NaIn3P2Te2 (P-4m2, #115) (on the lattice of AgIn3P2Te2) was studied in r²SCAN+D3(BJ), where its calculated bandgap energy equals 1.1 eV.
Sr2ZnCd3Ga2Si2 (C2) was studied in DFT-LDA (remark: doubtful: it includes the strain energy of another functional's geometry), where its E_f equals -0.3 eV/atom.
ScZr2N3 (P-3m1, #164) was studied in DFT (PBEsol), where its C33 equals 446.1 GPa, its C44 equals 185.0 GPa, its Hill-averaged Poisson ratio equals 0.223, its polycrystalline longitudinal elastic wave velocity v_l equals 8.583 km/s, its transverse elastic wave velocity in the polycrystal equals 5.124 km/s and its Θ_D (elastic) equals 746.5 K.
InAl3N3As (Pm, #6) was studied in r2SCAN meta-GGA, where its min. optical phonon freq. at Γ (imag. as negative) equals 85.20 1/cm.
Within HISS, In2AlGaTe4 (I-42m, #121) (remark: without LO-TO splitting) is found to have a highest phonon wavenumber at q = 0 (without LO–TO splitting) of 343 1/cm.
YAlB (Cmcm, #63) was studied in AM05, where its E_f equals -0.2 eV/atom.
Within SCAN+rVV10, SiSe2 (P63mc, #186) is found to have a mean atomic volume of 22 Å^3/atom. Experiment gives SiSe2 (Ibam) a volume of 28.28 Å³/atom (diffraction).
Within MACE-MPA-0 (machine-learned potential), FeCu4S4 (I-42m, #121) (+3% uniaxial strain along [001], other dimensions held) is found to have an energy relative to the unstrained structure of 4.183 meV atom⁻¹ and a uniaxial tensile stress (negative in compression) of 2.623 GPa.
Within r2SCAN meta-GGA, Hf2NbV5S12 (P1, #1) (remark: without LO-TO splitting) is found to have a highest phonon wavenumber at q = 0 (without LO–TO splitting) of 428 1/cm.
Sc2CF2 (P-3m1, #164) was studied in rVV10 (remark: without LO-TO splitting), where its highest phonon wavenumber at q = 0 (without LO–TO splitting) equals 634 1/cm.
Within BEEF-vdW, Hf2Ge (I4/mcm) is found to have an E_f of -0.6 eV/atom.
Within DFT (PBEsol), WCu2Ni (P4/mmm, #123) (on the lattice of WRu2Ni) is found to have a min. optical phonon freq. at Γ (imag. as negative) of 90.80 1/cm.
Within rVV10, SnTi2S2Se4 (C2, #5) (remark: without LO-TO splitting) is found to have a highest phonon wavenumber at q = 0 (without LO–TO splitting) of 325 1/cm.
SrNiCuGa (R3m, #160) was studied in DFT (PBEsol), where its mean atomic volume equals 20 Å^3/atom.
Within DFT (PBEsol), TiV2C2N (C2) (remark: doubtful: it relaxed to a cell whose proportions differ from the given one's by over 8%) is found to have a mean atomic volume of 9 Å^3/atom.
Within DFT (PBEsol), LaY2Cd (P4/mmm) is found to have a calculated bandgap energy of 0.0 eV.
GaAlN2 (P4/mmm) (at 3 GPa) was studied in HSE06 hybrid DFT, where its calculated smallest direct gap equals 3.842 eV.
Hg3ZnSe4 (R3m, #160) (+1% biaxial strain in the (11-20) plane) was studied in r²SCANh, where its mean atomic volume equals 28 Å^3/atom.
Within HSE06 hybrid DFT, InAl3P2Sb2 (R3m, #160) is found to have a calculated smallest direct gap of 1.173 eV.
Within DFT-LDA, BeS (P-3m1) is found to have a mean atomic volume of 15 Å^3/atom.
KCaSb (P4/nmm) was studied in HSE06 hybrid DFT, where its lattice constant a equals 5.335 angstrom, its unit-cell edge length c equals 8.297 angstrom, its mass per unit volume equals 2.826 g/cm^3 and its mean nearest-neighbour distance equals 3.290 angstrom.
Within r2SCAN meta-GGA, CsAgO2 (C2/c, #15) (on the lattice of RbAgO2) is found to have a mean nearest-neighbour distance of 2.211 angstrom and an average of the 6 shortest interatomic distances from the Cs site of 2.949 angstrom.
Within HSE06 hybrid DFT, Ag2ZnSiO4 (Pc, #7) (+1% uniaxial strain along [001]) is found to have a longest O–neighbour distance in the first coordination sphere of 1.642 angstrom and an average lateral strain of -0.397 %.
Within N12, TiMoCN (R-3m) (on the lattice of TiNbCN) is found to have a mean density of states in a window of roughly ±0.2 eV centred on E_F of 0.586 states/eV per atom.
Within HISS, Cr2Ta2C3 (C2/m, #12) is found to have a min. optical phonon freq. at Γ (imag. as negative) of 147.6 1/cm.
Within DFT (PBEsol), InAl4PSb4 (R3m, #160) is found to have an E_f of -0.1 eV/atom.
Within HSE06 hybrid DFT, Zr2Nb2AlGa (Cmcm, #63) is found to have an E_f of -0.4 eV/atom.
Within DFT-LDA, CaMg2In2N4 (Cm) is found to have an effective mass of electrons of 0.14 m_e.
Be2ZnSSe2 (Cmc21, #36) was studied in HSE06 hybrid DFT, where its calculated bandgap energy equals 4.1 eV.
Ga3P2Sb (Cm, #8) was studied in r²SCAN+SOC (remark: doubtful: it includes the strain energy of another functional's geometry), where its E_f equals -0.4 eV/atom.
TaNb2W3C3 (P3m1, #156) was studied in r2SCAN meta-GGA, where its resistivity ρ at 300 K equals 19 uOhm cm.
Within DFT (PBEsol), titanite-type CaAlSiO4F is found to have a mean atomic volume of 11 Å^3/atom. Experiment gives it a volume of 10.76 Å³/atom (diffraction).